Simulation summary

At the PET-OMat-S (machine-learned potential) level, FeIr2Pt(1 0 0) surface (I-4m2, No. 119) (slab thickness = 3.8 Å) shows a surface energy of 2.33 J/m2. At the MS-PBEl level, CeCu2Si2(1 0 0) surface (I4/mmm, No. 139) (slab thickness = 8.1 Å) shows a computed band gap of 0.00 eV. Experimentally, bulk CeCu2Si2 (I4/mmm) has a band gap of 0 eV (a metal, no gap).